Calculated properties

Crystal & Space group & Case & Method & Remark & Result & experimental value \\
\hline
Sb3 Sn1 & Pmm2, No. 25 & neutral hydrogen interstitial, 32-atom cell, Sn-rich & r2SCAN & - & energy of formation 0.78 eV & - \\
Ge1 O3 Sn1 & P2$_1$/c, No. 14 & - & HSEsol+SOC & - & theoretical VBM–CBM gap 2.79 eV & - \\
N1 Zn1 Zr3 & Cmcm, No. 63 & (1 1 0) surface, 12.7 Å film & HSE06 & doubtful: it includes the strain energy of another functional's geometry & γ$_{surf}$ 2.17 J/m2 & - \\
CeFeGe3 & Fmm2 & - & r2SCAN & - & theoretical VBM–CBM gap 0.00 eV & CeFeGe3 (BaNiSn3 type, I4mm): band gap = 0 eV (a metal, no gap) \\
B20 PtAl & - & gallium atom occupying a platinum lattice site, 1 in 16 & SevenNet-0 (machine-learned potential) & - & ΔE$_{sub}$ 1.91 eV & - \\
La1 Na5 O16 W4 & I4$_1$/a, No. 88 & cadmium atom occupying a sodium lattice site (6-fold site), 1 in 10 & HSE06 & - & theoretical largest gap near E$_F$ 4.186 eV; theoretical HOMO-LUMO energy gap ΔE$_{HL}$ 1.134 eV; total spin moment per cell 1 Bohr magnetons; largest on-site spin moment 0.242 Bohr magnetons & - \\
O5 Ti4 & I4/m, No. 87 & vanadium atom occupying a titanium lattice site, 1 in 16 & r2SCAN & - & D(E) averaged from about 0.4 eV below to about 0.4 eV above E$_F$ 0.414 states/eV per atom; spin polarization near E$_F$ 9.82 %; largest on-site spin moment 1.979 Bohr magnetons & - \\
Al1 Ge1 Ta6 & Pm$\bar{3}$, No. 200 & neutral antisite aluminum on the germanium sublattice, 32-atom cell, from the pure elements & r²SCAN+SOC & doubtful: it includes the strain energy of another functional's geometry & energy of formation 0.25 eV & - \\
P1 Rh1 Zr1 & Pnma, No. 62 & - & r2SCAN & - & D(E) averaged from about 0.4 eV below to about 0.4 eV above E$_F$ 0.241 states/eV per atom & - \\
Ca2 Ga3 Hf1 Pt4 & P$\bar{4}$m2, No. 115 & - & r²SCAN+SOC & - & D(E) averaged from about 0.4 eV below to about 0.4 eV above E$_F$ 0.474 states/eV per atom & - \\
Sc2SiTe & R-3m & (10-10) surface, 6.8 Å film & r²SCAN+SOC & - & D(E) averaged from about 0.2 eV below to about 0.2 eV above E$_F$ 0.768 states/eV per atom & - \\
Cu2ZnBr4 & P-42m & - & HSE06 & - & m$_e$* 0.28 m_e & - \\
yttrium orthoscandate (YScO$_3$) & R3, No. 146 & - & PBE0 & - & theoretical largest gap near E$_F$ 6.843 eV; theoretical HOMO-LUMO energy gap ΔE$_{HL}$ 6.843 eV & YScO3 (amorphous): band gap = 6.0 eV (film) \\
monoclinic cobalt metagermanate & - & - & GAM & - & largest on-site spin moment 2.626 Bohr magnetons & ordered moment = 4.39 μB (single crystal, for Co, 3 K, single-crystal neutron diffraction) \\
C4 Mo2 Si1 Zr1 & P3m1, No. 156 & (11$\bar{2}$0) surface, 8.5 Å film & HSE06 & - & theoretical VBM–CBM gap 0.00 eV & - \\
anticotunnite dimagnesium silicide & - & antimony atom occupying a silicon lattice site, 1 in 16 & MACE-MPA-0 (machine-learned potential) & - & ΔE$_{sub}$ -0.55 eV & - \\
Zn4RuO6 & R-3c & - & r2SCAN & - & volumetric mass density 5.924 g/cm^3; average nearest-neighbor distance ⟨d$_{NN}$⟩ 1.982 Å; cell parameter a 9.152 Å; c-axis lattice parameter 10.63 Å; mean nearest-neighbour (NN) distance of zinc for a coordination number of 6 2.274 Å & - \\
Bi1 In1 Mg1 & F$\bar{4}$3m, No. 216 & (1 1 0) surface, 9.9 Å film & HSE06 & doubtful: it includes the strain energy of another functional's geometry & γ$_{surf}$ 0.52 J/m2 & - \\
Cs2CaCd2S4 & C2/m & neutral Cd vacancy, 36-atom cell & BEEF-vdW & doubtful: the moment doesn't fit the electron count, so bands are partly filled on this k-mesh & total spin moment per cell 1.474 Bohr magnetons; largest on-site spin moment 0.407 Bohr magnetons & - \\
Cu2 Na2 S4 Zr1 & C2/m, No. 12 & (0 0 1) surface, 6.5 Å film & vdW-DF-cx & - & ionisation energy 2.82 eV & - \\
Ag4 Ti1 & I4/m, No. 87 & (1 0 0) surface, 6.4 Å film & r2SCAN & - & D(E) averaged from about 0.2 eV below to about 0.2 eV above E$_F$ 0.883 states/eV per atom & - \\
Li1 O2 Rb1 Zn1 & C2/m, No. 12 & (1 0 0) surface, 14.3 Å film & PBEsol & - & theoretical direct gap E$_g$,dir 1.743 eV & - \\
Ge1 Sb1 Se1 & C2/m, No. 12 & free-standing 2D crystal, 2 layers & MACE-MPA-0+D3(BJ) (machine-learned potential) & - & cleavage energy E$_{cl}$ 0.47 J/m2 & - \\
Ca3 O1 Zn1 & R$\bar{3}$m, No. 166 & fluorine atom occupying an oxygen lattice site, 1 in 7 & PBEsol & - & ΔE$_{sub}$ 0.56 eV & - \\